First-principles data

We ran MACE-MPA-0 (machine-learned potential) on LuZrNO2 (Pmma) and found that its mean atomic volume is 14 Å³/atom. We ran MACE-MPA-0 (machine-learned potential) on MnCo2NiB4 (manganese cobalt nickel boride) (Pm) and found that its mean atomic volume is 8 Å³/atom. Measurements on TiH2 (I4/mmm) find a volume of 7.25 Å³/atom (diffraction). When ε-TiH2 (I4/mmm) is calculated with r²SCAN, the mean atomic volume is 7 Å³/atom. When WSnTe4 (P3m1) is calculated with rev-vdW-DF2, the mean atomic volume is 28 Å³/atom. When Ag6SnSb (silver tin antimonide) (Pmm2) (+1% (001) biaxial strain) is calculated with SevenNet-l3i5 (machine-learned potential), the mean atomic volume is 20 Å³/atom. When LuTaO4 (P2/c) is measured, the volume is 11.92 Å³/atom (diffraction). We ran optB88-vdW on LuTaO4 (lutetium tantalum oxide) (Cmmm) and found that its mean atomic volume is 13 Å³/atom. Experiment gives NiTiO3 (R-3) a volume of 10.08 Å³/atom (diffraction). We ran PBE on ilmenite NiTiO3 (R-3) and found that its mean atomic volume is 10 Å³/atom. We ran revPBE on Ba2RuNbO6 (Fm-3m) and found that its mean atomic volume is 14 Å³/atom. When ScInGaN3 (P3m1) (+0.75% uniaxial strain along [1-100]) is calculated with PBE, the mean atomic volume is 14 Å³/atom. Measurements on unstrained LiTaO3 (R3c) find a volume of 10.57 Å³/atom (293 K, diffraction). We ran PBEsol on ferroelectric LiTaO3 (-1.2% (11-20) biaxial strain) and found that its mean atomic volume is 10 Å³/atom. When TaCo2Al intermetallic (P4/mmm) (ferromagnetic order) is calculated with r²SCAN (remark: doubtful), the mean atomic volume is 13 Å³/atom. We ran MACE-MPA-0 (machine-learned potential) on SnHfSi2O8 (Pmmm) and found that its mean atomic volume is 10 Å³/atom.